When YZn₂AlGa in Pma2 (2/2 superlattice) is calculated with DFT (r2SCAN), the mean distance from Al to its 4 nearest neighbours is 2.524 Å.

We ran rigid-ion Morse (force field) on ramsdellite TiO2 in Pnma and found that its volume is 11.4 Å³/atom. Experimentally, it has a volume of 11.43 Å³/atom (diffraction).

We ran DFT-PBEsol on CuPt-ordered Al₀.₅Ga₀.₅As and found that its hole mass (harmonic mean over directions) is 0.136 m_e.

When TaMoV₂C₂ in Pm is calculated with DFT (r2SCAN), the volume is 12.0 Å³/atom.

When TaRhCu in I4mm is calculated with DFT (r2SCAN), the density is 13.15 g/cm³, the mean distance to the nearest neighbour is 2.669 Å, the lattice constant a is 3.275 Å, the lattice constant c is 8.180 Å and the mean distance from Cu to its 10 nearest neighbours is 2.702 Å.

When Ag2ScAlO4 in P2/c (2 + 2 superlattice) is calculated with mBJ, the hole mass (harmonic mean over directions) is 1.712 m_e.

We ran DFT (r2SCAN) on VSb (vanadium antimonide) in P6/mmm and found that its density is 7.400 g/cm³, its mean distance to the nearest neighbour is 2.737 Å, its lattice constant a is 5.486 Å, its lattice constant c is 4.461 Å and its mean distance from Sb to its 6 nearest neighbours is 2.738 Å.

When WNbSe₄ in P6̄m2 is calculated with rev-vdW-DF2, the volume is 21.2 Å³/atom.